B6Ca10Ge16O51 (space group Pba2, no. 32) by r2SCAN meta-GGA => a-axis length 15.120 Å, unit-cell edge length b 26.385 Å, lattice constant c 4.721 Å
L21 AlHfPd2 by BLYP => a-axis length 6.520 Å [experiment: a = 6.367 Å (295 K, powder X-ray diffraction)]
Cu3Au-type Au3Pd by optB86b-vdW => a-axis length 4.064 Å
tetragonal AuBr3Cs perovskite by PBE+D3 => a-axis length 7.740 Å, lattice constant c 11.393 Å [experiment: a = 7.759, c = 11.308 Å (tetragonal distorted perovskite, powder X-ray diffraction)]
B2CsNbO6 (space group Pmn2_1, no. 31) by DFT (PBEsol) => a-axis length 7.577 Å, unit-cell edge length b 3.974 Å, lattice constant c 9.754 Å [experiment: a = 7.527, b = 3.988, c = 9.717 Å (diffraction, on the paper's own axes)]
rock-salt VN (space group Fm-3m) by optB88-vdW => a-axis length 4.116 Å [experiment: a = 4.137 Å (fcc)]
jamesonite FePb4S14Sb6 by DFT (PBE) => a-axis length 4.060 Å, unit-cell edge length b 19.496 Å, lattice constant c 15.989 Å, beta 93.13 degrees
hexagonal perovskite Ba5Nb4O15 by HSEsol => a-axis length 5.741 Å, lattice constant c 11.684 Å [experiment: a = 5.79, c = 11.75 Å (Ba5Ta4O15 type)]
KO10V4 (space group Cmcm, no. 63) by optB86b-vdW => a-axis length 3.665 Å, unit-cell edge length b 11.460 Å, lattice constant c 18.876 Å [experiment: a = 3.678, b = 11.612, c = 18.633 Å (diffraction, on the paper's own axes)]
filled skutterudite CeFe4P12 (space group Im-3) by PBE+U => a-axis length 7.793 Å [experiment: a = 7.792 Å (filled skutterudite, cubic, single crystal, 297 K, X-ray azimuthal scan of 002 reflection)]
Ag2I3O11V (space group Pbca, no. 61) by r2SCAN+D4 => a-axis length 7.067 Å, unit-cell edge length b 34.787 Å, lattice constant c 7.757 Å
rock-salt EuSe (space group Fm-3m, no. 225) by vdW-DF-cx => a-axis length 6.002 Å [experiment: a = 6.191 Å (298 K)]
1T-NiTe2 (space group P-3m1) by rev-vdW-DF2 => a-axis length 3.870 Å, lattice constant c 5.241 Å [experiment: a = 3.842, c = 5.266 Å (melonite)]
filled skutterudite Fe4LaSb12 by BLYP => a-axis length 9.410 Å [experiment: a = 9.14 Å (powder, X-ray diffraction)]
ISbTe (space group C2/m, no. 12) by r2SCANh => a-axis length 14.318 Å, unit-cell edge length b 4.283 Å, lattice constant c 9.617 Å, beta 129.99 degrees [experiment: a = 13.698, b = 4.229, c = 9.191 Å (monoclinic, single crystal, single-crystal XRD, on the paper's own axes)]
Ge3Sc5 (space group P6_3/mcm, no. 193) by r2SCAN+rVV10 => a-axis length 7.918 Å, lattice constant c 5.877 Å [experiment: a = 7.94, c = 5.88 Å (hexagonal)]